{"formula": "tetragonal NbO2", "sg": "I41/amd, tetragonal", "case": "biaxially strained by +1.5% in the (001) plane", "xc": "DFT (r2SCAN)", "mean atomic volume [Å³/atom]": 12.1, "expt.": "unstrained NbO2 (I41/a): volume 11.59 Å³/atom (diffraction)"}
{"formula": "orthorhombic VGaO4", "sg": "Cmcm, orthorhombic", "case": "uniaxial [100] strain of +1.5%", "xc": "DFT (r2SCAN)", "mean atomic volume [Å³/atom]": 11.6}
{"formula": "monoclinic PdNiCo6", "sg": "Pm, monoclinic", "case": "Pm ordered phase, 67% dissimilar pairs", "xc": "DFT (PBEsol)", "heat of formation [eV/atom]": 0.04}
{"formula": "TaRuCuPt", "sg": "Pmmm", "xc": "rSCAN", "average DOS within approximately ±0.2 eV of the Fermi level [states/eV per atom]": 0.189, "avg. Fermi velocity vF [10⁵ m/s]": 5.181}
{"formula": "orthorhombic SnTa2Se4", "sg": "Imm2, orthorhombic", "xc": "DFT (PBEsol)", "mean atomic volume [Å³/atom]": 22.8}
{"formula": "zinc-blende BeTe", "xc": "B3PW91", "calculated minimum direct band gap [eV]": 4.888, "expt.": "smallest direct gap 4.2 eV"}
{"formula": "monoclinic Ni2Mn", "sg": "C2/m, monoclinic", "case": "uniaxial [010] strain of +2.25%", "xc": "DFT (PBEsol)", "net spin moment [Bohr magnetons per atom]": 0.00}
{"formula": "hexagonal Ga4Se3S", "sg": "P63mc, hexagonal", "case": "uniaxial [1-100] strain of +1.2%", "xc": "MACE-MPA-0+D3(BJ) (machine-learned potential)", "E_strain [meV/atom]": 0.900, "longitudinal stress in uniaxial tension (+) or compression (−) [GPa]": 0.985}